First-principles data

Calculations on CaZnAl [C2/m] with PET-MAD-S 1.6 (machine-learned potential) (remark: without LO-TO splitting) yield a highest optical phonon frequency at Γ of 288 cm-1.

Calculations on SrZn2InSi [C2] with r²SCAN yield an atomic volume of 21.3 Å³/atom.

Calculations on Hf2TiS5Se [Cm] (under uniaxial strain of +4.5% in the [100] direction) with r²SCAN+D3(BJ) yield an energy difference ΔE with respect to the unstrained lattice of 3.280 meV atom⁻¹ and a uniaxial tensile stress (negative in compression) of 0.947 GPa.

Calculations on C2GeSi9 [P3m1] with GFN1-xTB (tight binding) yield a stiffness matrix element C44 of 34.29 GPa, a Poisson's ratio νH in the Hill approximation of 0.393, an empirically estimated Vickers hardness of 3.236 GPa, a speed of sound (longitudinal, polycrystalline) of 6.854 km s⁻¹, an aggregate shear-wave velocity VS of 2.880 km s⁻¹ and a Debye temperature from elastic constants of 365.2 K.

Calculations on AgPt [P4/nmm] with r²SCAN yield a softest optical mode frequency at q = 0 (negative if unstable) of 74.84 cm-1, a phonon resistivity ρph perpendicular to c at T = 300 K of 8.513 μΩ cm, a phonon-limited electrical resistivity ρc at 300 K of 13.25 μΩ cm, a λep of 0.297 and a 300 K electron mean free path of 12.05 nm.

Calculations on SrPbLaTaO6 [Cm] (at the lattice parameters of BaSrLaTaO6) with r²SCAN yield a softest optical mode frequency at q = 0 (negative if unstable) of -30.66 cm-1.

Calculations on W2CuPt [Pmmm] with optB88-vdW yield a formation enthalpy of 0.07 eV atom⁻¹.

With HSE, we obtain for TaGaF6 [Fm-3m] a calculated lowest direct band-gap energy E_dir of 5.707 eV and a harmonic average of the effective mass of holes over crystal directions of 1.086 m_e.

With GGA-PBEsol, we obtain for InGaAl2P4 [Cm] ((001) in-plane biaxial strain of -4.5%, no out-of-plane cell relaxation) (remark: without LO-TO splitting) a highest optical phonon frequency at Γ of 498 cm-1.

With GGA-PBEsol, we obtain for Hf2ZrTiN4 [P-6m2] a stiffness matrix element C33 of 579.9 GPa, a stiffness matrix element C44 of 116.6 GPa, a Poisson's ratio νH in the Hill approximation of 0.255, a speed of sound (longitudinal, polycrystalline) of 6.844 km s⁻¹, an aggregate shear-wave velocity VS of 3.927 km s⁻¹ and a Debye temperature from elastic constants of 583.7 K.

With GGA-PBEsol, we obtain for Cs2AlH5 [P4/mmm] a stiffness matrix element C33 of 53.29 GPa, a stiffness matrix element C44 of 20.81 GPa, a Poisson's ratio νH in the Hill approximation of 0.188, a speed of sound (longitudinal, polycrystalline) of 3.527 km s⁻¹, an aggregate shear-wave velocity VS of 2.187 km s⁻¹ and a Debye temperature from elastic constants of 269.5 K.

Calculations on TiZrTa2Ge2 [I4mm] with r²SCAN yield a mean density of states in a window of roughly ±0.2 eV centred on EF of 0.462 states/eV per atom.

Calculations on L1₂-ordered Pt3Ag ((001) in-plane biaxial strain of +2.4%, no out-of-plane cell relaxation) with r²SCAN yield an average nearest-neighbor distance ⟨dNN⟩ of 2.840 Å, a shortest Ag–X distance (X in the first shell) of 2.840 Å and a maximum first-shell bond length around silver of 2.874 Å.

Calculations on SnAgGe [F-43m] with DFT-LDA (remark: doubtful) yield a ⟨vF⟩ of 9.098 10⁵ m/s.

Calculations on InTaO4 [Cmmm] (shear strain of +4.5% between the [010] and [100] directions) with r²SCAN (remark: without LO-TO splitting) yield a highest optical phonon frequency at Γ of 810 cm-1. In the lab, unstrained InTaO4 (P2/c) shows a highest zone-centre phonon of 829 cm⁻¹ (powder, Raman scattering).

Calculations on As2OSeS [P1] ((010) in-plane biaxial strain of -2.4%, no out-of-plane cell relaxation) with DFT-LDA yield a calculated lowest direct band-gap energy E_dir of 0.682 eV.

Calculations on In2TeS [Pmn21] (+2.4% uniaxial strain along [001], other dimensions held) with HSE (remark: doubtful: the k-points may have missed a band edge, or a crossing of bands) yield a calculated bandgap energy of 1.18 eV.

With MS2, we obtain for Mo2B3 [Imm2] a formation enthalpy of -0.30 eV atom⁻¹.

Calculations on Al2ZnSnN4 [Pm] with HSE yield a calculated lowest direct band-gap energy E_dir of 2.099 eV.

Calculations on Ba4O3F [Pm-3m] with GGA-PBEsol yield a formation enthalpy of -2.62 eV atom⁻¹.

Calculations on K3Ag3Sb2 [R-3m] with r²SCAN yield a static dielectric constant of 12.5.

With HSE, we obtain for SrO2 [Immm] (under uniaxial strain of +1% in the [100] direction) a lattice parameter along the a axis of 4.251 Å, a lattice parameter b of 4.426 Å, a unit-cell edge length c of 4.899 Å, a density of 4.311 g/cm^3, an average nearest-neighbor distance ⟨dNN⟩ of 1.841 Å and a shortest O–X distance (X in the first shell) of 1.481 Å. Experimentally, unstrained SrO2 (tetragonal, I4/mmm) has a density of 4.7 g/cm³.

With HSE, we obtain for Sc2AsSe [Pmmn] (remark: doubtful: it includes the strain energy of another functional's geometry) a formation enthalpy of -1.74 eV atom⁻¹.

Calculations on Ga5NP3As [Imm2] with PET-OMAD-S (machine-learned potential) yield a Debye temperature from elastic constants of 400.4 K.